[r2SCAN+rVV10] orthorhombic ZnSnS [Pmm2, no. 25]: magnetization M = 0.00 μ_B/atom
[a test of r2SCAN's magnetic order (no splitting calculated)] monoclinic Y2MnFeO6 [P2_1/c, no. 14] (remark: not an altermagnet): mean altermagnetic spin-splitting energy calculated with the HSE06 hybrid functional = 0.000 eV
[r²SCAN] Cs2RbScF6 [Fm-3m], (111) surface: surface energy = 0.32 J m⁻²
[r²SCAN] rhombohedral BaCa2MnPHF4 [R-3m, no. 166]: calculated energy gap = 0.87 eV
[GGA-PBEsol] Hf2Co2H [Cmce], (110) surface: work function = 3.66 eV
[r2SCAN+rVV10] SnS [P213]: volume per atom = 26.6 Å³ per atom [lab value: SnS (Pnma): volume 24.19 Å³/atom (diffraction)]
[r²SCAN] orthorhombic Li2Zn3P2H2 [Pmm2, no. 25]: magnetization M = 0.00 μ_B/atom
[r2SCAN+rVV10] orthorhombic MgRu2O6 [Pbcn, no. 60]: largest atom-resolved magnetic moment = 1.24 μB, magnetization = 0.00 T, energy change from FM to the most stable non-FM ordering = -138 meV per magnetic atom
[r²SCAN] cubic PdGaAl(110) [F-43m, no. 216]: surface energy = 1.24 J m⁻²
[r²SCAN] triclinic Ru2AgGe [P1, no. 1]: energy above the lowest-energy combination of other phases = 69 meV per atom, DOS at the Fermi level = 0.46 per eV per atom
[r²SCAN] Y2ZnRuO6 [P21/c]: ΔH_f = -2.59 eV atom⁻¹
[r²SCAN] cubic Cu3In [Pm-3m, no. 221]: magnetization M = 0.00 μ_B/atom